Computed values

Compound; Symmetry; Case; Functional; Remark; Result; observed
orthorhombic Pd2V; Immm; +1% isotropic strain within the (010) plane; r²SCAN; -; volume 14.2 Å3/atom; unstrained Pd2V (Immm): volume = 14.18 Å³/atom (diffraction)
tetragonal AuIrTi4; P4/mmm; -; PBEsol+SOC; doubtful: the average over energy may be far from the value at the Fermi level itself, and can even change the other way; electronic DOS in a window of about ±0.2 eV centered on the Fermi energy 0.516 states/eV per atom; -
cubic N2TlV; Fd-3m; -; SG4; doubtful; hole effective mass (harmonic mean over directions) 0.275 mₑ; -
NbP2; C2/m; +3% biaxial strain in the (001) plane, other dimensions held; optB88-vdW; -; "total energy per atom referenced to zero strain 30.13 meV/atom; average in-plane normal stress (+ tensile, − compressive) 9.062 GPa"; -